| crystal | symmetry | case | theory | remark | volume [A^3/atom] | measured |
|---|---|---|---|---|---|---|
| Pd6In3Tl2Ga | Cmmm | - | r2SCAN | - | 17.6 | - |
| Mg₃HfTi₂Ir₃Ga₃ | #44 | - | r2SCAN | - | 15.3 | - |
| Cu | Fm-3m | +1% uniaxial strain along [001] | r2SCAN | - | 11.4 | unstrained Cu (Fm-3m): volume = 11.81 Å³/atom (diffraction) |
| Ca2ZnO3 | P-3m1 | - | rigid-ion Morse (force field) | - | 12.1 | - |
| WMo2SSe5 | Cm | - | r2SCAN+rVV10 | - | 20.3 | - |
| WGa₂ | #63 | - | MS-B86bl | - | 15.0 | - |
| LiRuBi₂O₆ | #146 | - | rVV10 | not the ground state | 13.0 | - |
| Ni₂CuAl | #119 | - | LDA | - | 10.9 | - |
| MgZn₂CdTe₂Se₂ | #6 | - | PBEsol+D3(BJ) | - | 26.6 | - |
| corundum-type V₂O₃ | #167 | - | PBEsol | doubtful | 9.4 | volume = 9.88 Å³/atom (diffraction) |
| KRb₄CuO₂Se | #123 | - | PBEsol | - | 29.9 | - |
| CsRbInGaO₄ | #82 | at p = 3 GPa | PBEsol | - | 17.4 | - |
| InGaTeS₅ | #1 | - | HSE06 | - | 29.0 | - |
| AlB₃P₄ | #8 | +1.6% isotropic strain within the (010) plane | GFN1-xTB (tight binding) | - | 14.6 | - |
| MnFeB₂ | #38 | +1.5% isotropic strain within the (001) plane | HISS | - | 8.9 | - |
| MgZr2Rh | P4mm | at 1.5 GPa | MACE-MPA-0 (machine-learned potential) | - | 19.3 | - |